Cd₃ZnSe₂Te₂ (Pm), S(Se) (next to 3 Cd and 1 Zn), 1/8 substitution / HSE06 / calculated largest eigenvalue gap in the neighborhood of the Fermi level: 1.339 eV / calculated energy gap between occupied and unoccupied states: 1.339 eV
Ca2CoWO6 (P21/c) / BEEF-vdW (remark: doubtful) / calculated largest eigenvalue gap in the neighborhood of the Fermi level: 0.361 eV
Ca3V2O8 (C2/m), Te substituting for V, 1 in 8 / HSE06 / calculated largest eigenvalue gap in the neighborhood of the Fermi level: 2.043 eV / calculated energy gap between occupied and unoccupied states: 2.012 eV / cell spin magnetic moment: 1 μ_B / largest atomic spin magnetic moment: 0.319 μ_B [expt.: undoped Ca3V2O8 (R3c): optical gap 3.5 eV (fundamental absorption boundary, optical absorption)]
RbMnO₂ (P1̄) / HISS (remark: not the ground state) / calculated largest eigenvalue gap in the neighborhood of the Fermi level: 3.859 eV / calculated energy gap between occupied and unoccupied states: 3.859 eV / largest atomic spin magnetic moment: 3.457 μ_B
cubic Hf3N4 (I-43d), Pt substituting for Hf, 1 in 12 / PBEsol / calculated largest eigenvalue gap in the neighborhood of the Fermi level: 0.266 eV / calculated energy gap between occupied and unoccupied states: 0.266 eV [expt.: undoped Hf3N4 (I-43d): band gap 2.05 eV (soft X-ray absorption and emission spectroscopy)]
NaLiS (P4/nmm) / sX-LDA / calculated largest eigenvalue gap in the neighborhood of the Fermi level: 3.522 eV / calculated energy gap between occupied and unoccupied states: 3.522 eV
defect antifluorite Li₆CoO₄, Na(Li) (site 2 of 2), 1/24 substitution / HSE06 / calculated largest eigenvalue gap in the neighborhood of the Fermi level: 3.912 eV / calculated energy gap between occupied and unoccupied states: 3.912 eV / cell spin magnetic moment: 12 μ_B / largest atomic spin magnetic moment: 2.563 μ_B
HAlSO₅ (C2/c), Vac(Al)⁰, simulation box of 32 atoms / HSE06 / calculated largest eigenvalue gap in the neighborhood of the Fermi level: 5.689 eV / calculated energy gap between occupied and unoccupied states: 0.105 eV / cell spin magnetic moment: 3 μ_B / largest atomic spin magnetic moment: 0.725 μ_B
Cd₂HgS₃ (P1), Cu(Hg), 1/6 substitution / HSE06 / calculated largest eigenvalue gap in the neighborhood of the Fermi level: 0.696 eV / calculated energy gap between occupied and unoccupied states: 0.655 eV / cell spin magnetic moment: 1 μ_B / largest atomic spin magnetic moment: 0.548 μ_B
YZnPS, As(S) in a sheet, 1/8 substitution / LDA (remark: doubtful: the moment doesn't fit the electron count, so bands are partly filled on this k-mesh) / calculated largest eigenvalue gap in the neighborhood of the Fermi level: 0.582 eV / calculated energy gap between occupied and unoccupied states: 0.000 eV
scheelite-type hafnium germanate / HLE17 / calculated largest eigenvalue gap in the neighborhood of the Fermi level: 4.619 eV / calculated energy gap between occupied and unoccupied states: 4.619 eV
CsNa₂H₂F (Immm), Vac(F)⁰, simulation box of 30 atoms / r2SCANh / calculated largest eigenvalue gap in the neighborhood of the Fermi level: 1.907 eV / calculated energy gap between occupied and unoccupied states: 1.193 eV / cell spin magnetic moment: 1 μ_B / largest atomic spin magnetic moment: 0.024 μ_B
CuZnGaSe₃ (Cm) / DD-PBE0 / calculated largest eigenvalue gap in the neighborhood of the Fermi level: 0.872 eV / calculated energy gap between occupied and unoccupied states: 0.872 eV
chalcopyrite copper aluminum sulfide, Ge(Al), 1/8 substitution / PBEsol+U (remark: doubtful) / calculated largest eigenvalue gap in the neighborhood of the Fermi level: 0.860 eV [expt.: undoped CuAlS2 (chalcopyrite, I-42d): band gap 3.5 eV]
NaLiSn₂Br₆ (R3), Al(Sn) (site 1 of 2), 1/6 substitution / HSE06 / calculated largest eigenvalue gap in the neighborhood of the Fermi level: 1.868 eV / calculated energy gap between occupied and unoccupied states: 1.868 eV / cell spin magnetic moment: 1 μ_B / largest atomic spin magnetic moment: 0.349 μ_B
MgPt₃O₈ (R3̄m) / r2SCAN+D3(BJ)-ATM / calculated largest eigenvalue gap in the neighborhood of the Fermi level: 1.602 eV / calculated energy gap between occupied and unoccupied states: 0.000 eV
Mg₃HgTe₄ (P4̄3m), Bi(Te), 1/16 substitution / AM05 / calculated largest eigenvalue gap in the neighborhood of the Fermi level: 1.133 eV / calculated energy gap between occupied and unoccupied states: 0.000 eV
K2NiF4-type Ca2SiO4 (I4/mmm) / revPBE0 / calculated largest eigenvalue gap in the neighborhood of the Fermi level: 6.989 eV / calculated energy gap between occupied and unoccupied states: 6.989 eV
monoclinic zinc tungsten oxide, La(W), 1/4 substitution / HSE06 (remark: doubtful) / calculated largest eigenvalue gap in the neighborhood of the Fermi level: 1.805 eV
In2TiO5 (Cmcm), neutral Ti interstitial, 32-atom cell / HSE06 / calculated largest eigenvalue gap in the neighborhood of the Fermi level: 2.021 eV / calculated energy gap between occupied and unoccupied states: 1.182 eV
alpha-arsenic(III) telluride (C2/m), Cd(Te) (site 3 of 3), 1/18 substitution / LDA / calculated largest eigenvalue gap in the neighborhood of the Fermi level: 0.233 eV / calculated energy gap between occupied and unoccupied states: 0.233 eV [expt.: undoped As2Te3 (C2/m): band gap 0.43 eV]
GeS2 (P42/nmc) / DSH / calculated largest eigenvalue gap in the neighborhood of the Fermi level: 2.844 eV / calculated energy gap between occupied and unoccupied states: 2.844 eV [expt.: GeS2 (phase not stated): band gap 3.4 eV]
strontium metatantalate (SrTa₂O₆) (P4/mmm), Vac(Ta)⁰, simulation box of 36 atoms / PBEsol / calculated largest eigenvalue gap in the neighborhood of the Fermi level: 1.353 eV / calculated energy gap between occupied and unoccupied states: 0.861 eV [expt.: undoped SrTa2O6 (phase not stated): band gap 4.4 eV (powder)]
K₂MnI₅ (I4mm), Vac(Mn)⁰, simulation box of 32 atoms / r2SCAN / calculated largest eigenvalue gap in the neighborhood of the Fermi level: 0.953 eV / calculated energy gap between occupied and unoccupied states: 0.000 eV